Sr₂Hg₄CdTl (space group R-3m) was studied in PET-OMAD-S (machine-learned potential), where its lowest ω_opt(Γ) (< 0 if imaginary) equals 27.61 cm-1.
Within GGA-PBE, cobalt disilicide (CoSi₂) (space group I4/mmm) is found to have a bulk modulus B of 171 GPa. As measured, CoSi2 (Fm-3m) has a bulk modulus of 158 GPa (298 K, 660 A film on Si(100), from fitted C11 and C12, Brillouin scattering).
Within r2SCAN meta-GGA, ZrTi₃Si₄ (space group Cmc2₁) (+3% biaxial strain in the (100) plane) is found to have a longest Zr bond length in the first coordination shell of 2.933 Å and a strain component in the direction normal to (100) of -2.105 %.
Sn6C5Ge (space group P3m1) was studied in rev-vdW-DF2 (remark: doubtful), where its DOS within ~0.4 eV of EF equals 0.195 states/eV per atom.
Within GGA-PBE, LaScSn (space group I4/mmm) is found to have a DOS within ~0.2 eV of EF of 1.478 states/eV per atom.
Within GGA-PBE, a sheet of GeSe (+0.75% biaxial strain in its plane) (remark: without LO-TO splitting) is found to have a highest phonon wavenumber at q = 0 (without LO–TO splitting) of 235 cm-1.
Within GGA-PBE, zeta′-Au₅Sn is found to have a DOS within ~0.2 eV of EF of 0.280 states/eV per atom.
V₄In₂BO (space group P-3m1) was studied in PET-OMat-S (machine-learned potential) (remark: doubtful: it relaxed to a cell whose proportions differ from the given one's by over 8%), where its lowest ω_opt(Γ) (< 0 if imaginary) equals -270.6 cm-1.
Within PET-OMat-S (machine-learned potential), Al₂AsSb (space group Cm) (+0.8% biaxial strain in the (100) plane) is found to have an average volume per atom of 27.1 Å3/atom.
Within optB88-vdW, W₂Mo₂Te₅SSe₂ (space group Cm) (+2.4% biaxial strain in the (100) plane) is found to have a computed Eg (direct) of 0.731 eV.
Within GGA-PBE, Li₂TaNbS₆ (space group R-3) (remark: doubtful) is found to have a DOS within ~0.2 eV of EF of 0.047 states/eV per atom.
Within r2SCAN+D3(BJ), K₂CdF₂Cl₂ (space group P4/mmm) is found to have a harmonic average of the effective mass of holes over crystal directions of 1.158 m0.
NaNbO3 (space group R3m) (+1.2% biaxial strain in the (11-20) plane) was studied in DFT-LDA, where its computed Eg (direct) equals 3.275 eV. In experiments on unstrained NaNbO3 (Pbcm), the smallest direct gap is 4.45 eV (295 K, spectroscopic ellipsometry).
Within r2SCAN meta-GGA, TiNi2Al (space group Fm-3m) is found to have an average volume per atom of 12.5 Å3/atom.
A15 triniobium aluminide (space group Pm-3n) was studied in GGA-PBEsol, where its average volume per atom equals 17.0 Å3/atom.
Within GGA-PBEsol, Sr₂ZrHfO₆ (space group Amm2) is found to have a cell parameter a of 8.222 Å, a unit-cell edge length b of 5.810 Å, a c of 5.848 Å, a volumetric mass density of 6.431 g cm⁻³, a ⟨dNN⟩ of 2.158 Å and a minimum distance from Zr to any other atom of 2.027 Å.
Within GFN1-xTB (tight binding), C (space group R-3m) is found to have an average volume per atom of 8.6 Å3/atom. When C (Fd-3m) is measured, the volume is 5.67 Å³/atom (303 K, diffraction).
Within PBE+D3(BJ), Zn2PBr (space group R3m) is found to have an average volume per atom of 23.3 Å3/atom.
Li₄CuFeO₄ (space group P2/m) was studied in GGA-PBE, where its volumetric mass density equals 3.634 g cm⁻³, its ⟨dNN⟩ equals 1.944 Å, its cell parameter a equals 5.380 Å, its unit-cell edge length b equals 2.787 Å, its c equals 6.689 Å and its lattice angle β of the conventional cell equals 105.8 degrees.
AgNiAl₃ (space group R3m) was studied in MACE-MPA-0 (machine-learned potential) (remark: without LO-TO splitting), where its highest phonon wavenumber at q = 0 (without LO–TO splitting) equals 296 cm-1.
MgCdZn2O4 (space group Pmm2) (-3% biaxial strain in the (100) plane) was studied in RPBE, where its average electron effective mass equals 0.19 m0.
stannite Cu2HgSnSe4 (space group I-42m) was studied in DFT-LDA, where its average volume per atom equals 23.4 Å3/atom. In the lab, Cu2HgSnSe4 (I-42m) shows a volume of 24.25 Å³/atom (diffraction).
Within SevenNet-0 (machine-learned potential), lithium nickel dioxide (LiNiO₂) (space group P4/mmm) (remark: without LO-TO splitting) is found to have a highest phonon wavenumber at q = 0 (without LO–TO splitting) of 465 cm-1. Experiment gives LiNiO2 (R-3m) a highest zone-centre phonon of 545 cm⁻¹ (powder, Raman scattering).
CuPt-ordered GaAlAs2 (space group R3m) was studied in WC, where its average volume per atom equals 23.0 Å3/atom.